Simulation summary

Measurements on GaN (P63mc) at ambient pressure find a band gap of 3.39 eV (300 K). Within HSE06@PBE, gallium nitride (No. 194) (at 1.5 GPa) is found to have a calculated minimum vertical band gap of 2.926 eV. Experiment gives unstrained LiCl (Fm-3m) a band gap of 9.5 eV (approximate, exciton absorption not clearly separated, optical absorption). rock-salt lithium chloride (+1.6% uniaxial strain along [001], other dimensions held) was studied in GW (G0W0 from PBE), where its calculated minimum vertical band gap equals 8.951 eV. In experiments on GeO2 (rutile, P42/mnm) at ambient pressure, the band gap is 4.68 eV. rutile GeO2 (P42/mnm) (at 12 GPa) was studied in GGA-PBE, where its calculated minimum vertical band gap equals 2.511 eV. Within r2SCAN+D3(BJ), NaAsF4 (No. 166) is found to have a calculated minimum vertical band gap of 4.201 eV. Within mBJ, PbCdSeTe (No. 160) (+1.5% uniaxial strain along [11-20]) is found to have a calculated minimum vertical band gap of 1.414 eV. Within GGA-PBEsol, a two-dimensional structure of BiInSb2Te6 (+2.4% biaxial strain in its plane) (remark: doubtful) is found to have a calculated minimum vertical band gap of 0.759 eV. In experiments on InTe (I4/mcm), the band gap is 0.22 eV (polycrystal, optical absorption). Within HSE06@PBE, indium monotelluride (No. 160) is found to have a calculated minimum vertical band gap of 0.664 eV. Within PBE0, GaIn6P7 (No. 160) is found to have a calculated minimum vertical band gap of 1.958 eV. H-lanthanum borate (No. 11) was studied in GGA-PBE, where its calculated minimum vertical band gap equals 4.275 eV. Ga4NP3 (No. 115) (+4.5% shear strain between [100] and [001]) was studied in PBE0@PBE, where its calculated minimum vertical band gap equals 1.858 eV. In the lab, HfO2 (phase not stated) shows a smallest direct gap of 5.9 eV. hafnium oxide (No. 29) was studied in GW (G0W0 from PBE), where its calculated minimum vertical band gap equals 6.297 eV. Within GGA-PBE, Sc2GaN3 (No. 164) is found to have a calculated minimum vertical band gap of 2.005 eV. Within mBJ, ordered Al0.5In0.5GaO3 (No. 146) is found to have a calculated minimum vertical band gap of 4.736 eV. Ge2ZrTiO8 (P2) (+0.75% biaxial strain in the (001) plane) was studied in GGA-PBE, where its calculated minimum vertical band gap equals 2.714 eV. CsLuTi2O6 (No. 38) (at 6 GPa) was studied in GGA-PBEsol, where its calculated minimum vertical band gap equals 2.743 eV. Sr3Hf2SnO9 (No. 123) was studied in HSE06 hybrid DFT, where its calculated minimum vertical band gap equals 5.053 eV. yttrium orthoaluminate (No. 74) was studied in r2SCAN meta-GGA, where its calculated minimum vertical band gap equals 4.949 eV. RbKPtI6 (No. 216) (+1.5% uniaxial strain along [111], other dimensions held) was studied in HSE06@PBE, where its calculated minimum vertical band gap equals 1.024 eV. ordered Cs0.5Rb0.5AlCl3 (No. 216) (on the lattice of CsRbTl2Cl6) was studied in r2SCAN meta-GGA, where its calculated minimum vertical band gap equals 3.638 eV. As measured, Si (diamond, Fd-3m) has a smallest direct gap of 3.35 eV (0 K, at zone centre). Within GFN1-xTB (tight binding), R8 silicon (remark: doubtful: the gap is so narrow that the bands may be crossed or inverted) is found to have a calculated minimum vertical band gap of 0.603 eV. CuBiCl4 (No. 12) was studied in B3LYP, where its calculated minimum vertical band gap equals 2.007 eV. As measured, LaLuO3 (Pnma) has an optical gap of 5.6 eV (at an unstated temperature, on a single crystal). lanthanum lutetium oxide (No. 11) (+1.2% biaxial strain in the (100) plane) was studied in GGA-PBEsol, where its calculated minimum vertical band gap equals 3.944 eV. Cd5SnS5Se (No. 156) (at 0.5 GPa) was studied in r2SCAN meta-GGA, where its calculated minimum vertical band gap equals 1.148 eV. B3N2As (No. 8) was studied in mBJ, where its calculated minimum vertical band gap equals 2.311 eV.